Computed values

Mn6ZnGeN2 (P4/mmm, no. 123) by LDA → formation energy per atom -0.43 eV atom⁻¹
gallium selenide (Fm-3m, no. 225) by r2SCAN → average volume per atom 20.5 A^3/atom [lab value: GaSe (P63/mmc): volume = 24.13 Å³/atom (diffraction)]
stannite copper cadmium tin sulfide (I-42m, no. 121), +1% [100] uniaxial strain, lateral dimensions fixed by PBEsol → strain energy Es 0.503 meV/atom, σ_uniaxial (tensile > 0) 0.940 GPa
RbLiGeF6 (P312), +2% biaxial strain in the (11-20) plane by PBEsol → strong-absorption edge at α = 10 × 10⁴ cm⁻¹ 6.975 eV, optical reflectivity at a wavelength of 589 nm 3.042 %, refractive index n (λ = 589 nm) 1.423, k (589 nm) 0.000, refractive index n (λ = 193 nm) 1.618, k (193 nm) 0.010
L12 PtNi3 (Pm-3m), -1% biaxial strain in the (111) plane by PBEsol (remark: doubtful) → total magnetic moment per atom 0.58 μB/atom [lab value: unstrained PtNi3 (Cu3Au type, Pm-3m): saturation moment per atom = 0.415 μB (0 K, ordered state)]
RbAlI4O12 (C2, no. 5) by r2SCAN (remark: doubtful) → average electron effective mass 2.71 m₀
Ge4SeTe3 (Pmc2_1, no. 26), (001) biaxial strain, ε = -1.5% by evGW0@r2SCAN (remark: doubtful: the gap is so narrow that the bands may be crossed or inverted) → computed energy gap 0.03 eV
intermetallic MgZrZn (P4/nmm, no. 129) by BEEF-vdW → N(E) within ~0.2 eV of EF 0.591 states/eV per atom, Young's modulus E in the Hill approximation 94.26 GPa, elastic modulus C11 118.3 GPa, elastic modulus C12 32.05 GPa, elastic modulus C13 51.66 GPa, elastic modulus C33 86.11 GPa